We ran MS2 on cotunnite-type CaH2 (space group Pnma) and found that its V/N is 11.8 Å3/atom. In experiments on it, the volume is 11.98 Å³/atom (diffraction).
When 1T-ZrS2 (space group P-3m1) is calculated with MACE-MPA-0 (a learned potential that was trained on PBE), at its own relaxed structure and not DFT's, the V/N is 24.5 Å3/atom.
When Ta4AlC3 (space group P63/mmc) is calculated with vdW-DF3-opt2, the V/N is 12.7 Å3/atom. As measured, it has a volume of 12.64 Å³/atom (293 K, diffraction).
We ran r2SCAN+D4 on BaMnF4 (space group Cmc21) and found that its V/N is 16.0 Å3/atom. Experiment gives it a volume of 15.93 Å³/atom (255 K, diffraction).
When rhombohedral GaF3 is calculated with r2SCAN+rVV10, the V/N is 11.1 Å3/atom. In the lab, it shows a volume of 11.77 Å³/atom (293 K, diffraction).
We ran HSE06+D3 on alpha-SrSiO3 (space group C2/c) and found that its V/N is 14.5 Å3/atom. Experiment gives it a volume of 14.92 Å³/atom (293 K, diffraction).
We ran r2SCAN0 on zinc-blende InP and found that its V/N is 25.3 Å3/atom. Experiment gives InP (F-43m) a volume of 25.03 Å³/atom (diffraction).
When FeB-type HfSi (space group Pnma) is calculated with r2SCAN+D3, the V/N is 16.7 Å3/atom. In experiments on HfSi (Pnma), the volume is 16.97 Å³/atom (diffraction).
When full-Heusler Rh2MnGe is calculated with GGA-PBEsol, the V/N is 13.4 Å3/atom.
When zinc-blende CuCl is calculated with GGA-PBEsol, the V/N is 18.6 Å3/atom. When it is measured, the volume is 19.90 Å³/atom (diffraction).
When α-Ta2C (space group P-3m1) is calculated with HSE06, the V/N is 13.6 Å3/atom. Measurements on it find a volume of 13.77 Å³/atom (293 K, diffraction).
When orthorhombic CuGeO3 (space group Pmma) is calculated with HSE06, the V/N is 13.2 Å3/atom. Experiment gives CuGeO3 (Pmma) a volume of 11.95 Å³/atom (diffraction).
We ran revPBE on orthorhombic PtSi and found that its V/N is 15.6 Å3/atom. Experimentally, it has a volume of 14.95 Å³/atom (diffraction).
We ran GGA-PBEsol on natrotantite (Na2Ta4O11) and found that its V/N is 12.0 Å3/atom. In experiments on it, the volume is 11.99 Å³/atom (diffraction).
We ran LAK on GdPt (space group Pnma) and found that its V/N is 23.8 Å3/atom. Measurements on it find a volume of 22.25 Å³/atom (diffraction).
When pyrochlore La2Hf2O7 is calculated with r2SCAN+D4, the V/N is 14.1 Å3/atom.
We ran B3LYP on HgIn2Te4 (space group I-42m) and found that its V/N is 38.8 Å3/atom. In experiments on HgIn2Te4 (I-4), the volume is 33.81 Å³/atom (diffraction).
We ran revPBE on Li3N (space group P6/mmm) and found that its V/N is 11.4 Å3/atom. Experiment gives it a volume of 11.36 Å³/atom (diffraction).
When SrHfO3 (space group Pnma) is calculated with HSE06, the V/N is 13.7 Å3/atom.
We ran revPBE+D3 on ZnSO4·7H2O (space group P212121) and found that its V/N is 8.9 Å3/atom.
We ran r2SCAN+D3 on B1 NaCl and found that its V/N is 21.4 Å3/atom. Experiment gives it a volume of 22.43 Å³/atom (diffraction).
We ran r2SCANh on C15 GdFe2 (space group Fd-3m) and found that its V/N is 17.5 Å3/atom.
When rutile SnO2 (space group P42/mnm) is calculated with GGA-PBEsol, the V/N is 12.2 Å3/atom. In experiments on it, the volume is 11.91 Å³/atom (diffraction).
We ran HSEsol on NbPt3 (space group P21/m) and found that its V/N is 15.2 Å3/atom. Experimentally, it has a volume of 15.35 Å³/atom (diffraction).
We ran PET-OMat (a learned potential that was trained on PBE), at its own relaxed structure and not DFT's on antifluorite Na2O and found that its V/N is 14.6 Å3/atom. In the lab, Na2O (Fm-3m) shows a volume of 14.25 Å³/atom (diffraction).
We ran BEEF-vdW on Zr2Ga (space group I4/mcm) and found that its V/N is 20.6 Å3/atom. When it is measured, the volume is 20.39 Å³/atom (diffraction).
When huanzalaite (MgWO4) is calculated with PET-MAD (a learned potential that was trained on r2SCAN), at its own relaxed structure and not DFT's, the V/N is 10.9 Å3/atom. When it is measured, the volume is 11.00 Å³/atom (diffraction).
When cubic TiBr4 is calculated with PET-OMATPES (a learned potential that was trained on r2SCAN), at its own relaxed structure and not DFT's, the V/N is 37.6 Å3/atom. When it is measured, the volume is 35.67 Å³/atom (diffraction).
When Pd2ZrIn (space group Fm-3m) is calculated with BEEF-vdW, the V/N is 18.5 Å3/atom.
When γ′-Fe4N is calculated with revTPSS, the V/N is 10.6 Å3/atom. In the lab, Fe4N (P-43m) shows a volume of 10.89 Å³/atom (diffraction).
When RbAuI3 (space group C2/m) is calculated with vdW-DF-cx, the V/N is 39.3 Å3/atom. Measurements on it find a volume of 40.85 Å³/atom (295 K, diffraction).
We ran r2SCAN+D3 on MoF5 (space group C2/m) (remark: D3 may have made this false) and found that its V/N is 13.8 Å3/atom. Measurements on it find a volume of 14.65 Å³/atom (diffraction).